Relaxed structures from a DFT study of diamond (Fd-3m) with Sb on 0.781% of the C sites (1.4×10²¹ cm⁻³); periodic array of neutral dopants, at the undoped r2SCAN lattice

They can include metastable forms, forms that only their symmetry keeps from distorting, and reference structures, such as a clean host or a free molecule. Many lattices were held, and may come from another functional.

A doped cell (127 C and 1 Sb atoms), relaxed in r2SCAN on the undoped crystal's lattice:
128
Lattice="0 7.1195 7.1195 7.1195 0 7.1195 7.1195 7.1195 0" pbc="T T T"
C 2.226 2.229 0.446
C 4 4.004 0.446
C 0.423 0.502 0.502
C 5.728 5.806 0.502
C 2.226 0.446 2.229
C 0.443 2.225 2.225
C 4.005 2.225 2.225
C 2.226 4.004 2.22
C 5.783 4.004 2.229
C 4.005 5.787 2.225
C 7.564 5.785 2.237
C 5.781 7.568 2.238
C 3.114 3.115 3.115
C 4.896 4.895 3.116
C 6.673 6.676 3.121
C 8.454 8.453 3.116
C 0.423 3.948 3.948
C 2.281 5.806 3.948
C 4 0.446 4.004
C 2.226 2.22 4.004
C 5.783 2.229 4.004
C 4.009 4.004 4.004
C 7.564 4.007 4.007
C 5.787 5.784 4.007
C 9.342 5.785 4.007
C 4.017 7.568 4.001
C 7.565 7.562 4.007
C 5.781 9.332 4.001
C 4.896 3.116 4.895
C 3.132 4.896 4.896
C 6.675 4.895 4.895
C 4.901 6.676 4.893
C 8.454 6.674 4.895
C 6.673 8.448 4.893
C 10.233 8.453 4.895
C 8.453 10.217 4.896
C 5.728 0.502 5.806
C 4.005 2.225 5.787
C 7.564 2.237 5.785
C 2.281 3.948 5.806
C 5.787 4.007 5.784
C 9.342 4.007 5.785
Sb 0.445 5.785 5.785
C 4.016 5.785 5.785
C 7.564 5.785 5.785
C 11.112 5.785 5.785
C 2.281 7.621 5.763
C 5.787 7.562 5.785
C 9.342 7.562 5.784
C 4.005 9.344 5.782
C 7.564 9.333 5.785
C 5.728 11.068 5.763
C 6.673 3.121 6.676
C 4.901 4.893 6.676
C 8.454 4.895 6.674
C 3.132 6.673 6.673
C 6.675 6.674 6.674
C 10.228 6.676 6.676
C 8.456 8.448 6.676
C 4.896 8.453 6.674
C 11.982 8.486 6.673
C 6.676 10.217 6.673
C 10.266 10.202 6.673
C 13.603 6.865 6.865
C 8.645 11.823 6.865
C 5.781 2.238 7.568
C 4.017 4.001 7.568
C 7.565 4.007 7.562
C 2.281 5.763 7.621
C 5.787 5.785 7.562
C 9.342 5.784 7.562
C 4.009 7.566 7.566
C 7.564 7.562 7.562
C 11.111 7.568 7.568
C 5.783 9.34 7.566
C 9.348 9.332 7.568
C 7.586 11.068 7.621
C 6.673 4.893 8.448
C 8.456 6.676 8.448
C 8.454 3.116 8.453
C 10.233 4.895 8.453
C 4.896 6.674 8.453
C 11.982 6.673 8.486
C 3.114 8.454 8.454
C 6.675 8.453 8.453
C 10.233 8.453 8.453
C 13.796 8.486 8.486
C 4.895 10.235 8.454
C 8.453 10.202 8.486
C 12.015 10.235 8.453
C 6.676 12.015 8.472
C 10.266 12.016 8.486
C 8.453 13.793 8.472
C 5.781 4.001 9.332
C 4.005 5.782 9.344
C 7.564 5.785 9.333
C 5.783 7.566 9.34
C 9.348 7.568 9.332
C 7.567 9.344 9.344
C 11.124 9.344 9.344
C 9.348 11.12 9.357
C 8.453 4.896 10.217
C 6.676 6.673 10.217
C 10.266 6.673 10.202
C 4.895 8.454 10.235
C 8.453 8.486 10.202
C 12.015 8.453 10.235
C 6.675 10.236 10.236
C 10.233 10.235 10.235
C 13.796 10.202 10.202
C 8.456 12.013 10.24
C 11.982 12.016 10.202
C 10.233 13.793 10.236
C 5.728 5.763 11.068
C 7.586 7.621 11.068
C 9.348 9.357 11.12
C 11.111 11.12 11.12
C 8.645 6.865 11.823
C 13.603 11.823 11.823
C 6.676 8.472 12.015
C 10.266 8.486 12.016
C 8.456 10.24 12.013
C 11.982 10.202 12.016
C 10.228 12.013 12.013
C 11.997 13.793 12.015
C 8.453 8.472 13.793
C 10.233 10.236 13.793
C 11.997 12.015 13.793
